Computed values

Crystal; Space group; System; Functional; Result; experiment
Al1 Li5 Se4; P-42m; -; HSE06; calculated band gap Eg 3.21 eV; Al1 Li5 Se4 (monoclinic Li5GaS4-type, P21/m): band gap = 3.65 eV (powder, diffuse reflectance spectroscopy)
Au2 Ge1 Ta2; P4/m; -; r2SCAN; enthalpy of formation -0.17 eV atom⁻¹; -
Pr2B4O8ICl; P1; (001) surface; r²SCAN+rVV10; surface energy 0.11 J/m^2; -
YAl3Se6; P21/m; -; r²SCAN+rVV10; enthalpy of formation -1.25 eV atom⁻¹; -
Ag1 Nb1 O3; R-3; -; r2SCAN; "modulus of rigidity 19 GPa; elastic modulus 54 GPa"; -
C5 Ti3 W4; R-3m; -; r2SCAN; net magnetic moment μ 0.00 μB/atom; -
S2 Sn1 Tl2; P-3m1; -; r²SCAN+rVV10; net magnetic moment μ 0.00 μB/atom; -
Ac1 As1; P6_3/mmc; -; r²SCAN+rVV10; "modulus of rigidity 35 GPa; elastic modulus 89 GPa"; -
LaTiTaN4; P21/c; -; r2SCAN; mean atomic volume 12.4 Å³/atom; -
Fe3 Mn1 V4 (210) surface; P-4m2; -; r2SCAN; surface energy 2.53 J/m^2; -
Ba4 Bi2 Te1; I-42d; -; r2SCAN; enthalpy of formation -1.48 eV atom⁻¹; -
O10 Rh3 V2; P4_2/mnm; double counting: following, bands: pbesol, kelvin: 600; PBEsol+DMFT at 600 K, paramagnetic; "DMFT gap in the paramagnetic phase 0.0 eV; largest long-time local moment (z component, paramagnetic DMFT) 0.46 Bohr magnetons; largest DMFT instantaneous local moment m_inst along the spin quantisation axis 1.38 Bohr magnetons"; -
CaFeN2; I-42d; -; HSE06; calculated band gap Eg 0.08 eV; -
Cu2 Li2 O3; P-1; -; r2SCAN; net magnetic moment μ 0.00 μB/atom; -
Co2Zr2TaN5; P-3m1; -; r2SCAN; "mass density 7.90 g/cc; energy above the convex hull of competing phases 160 meV per atom; cohesive energy 6.30 eV atom⁻¹"; -
Al1 Be2 Co2; P4/mmm; -; r2SCAN; net magnetic moment μ 0.00 μB/atom; -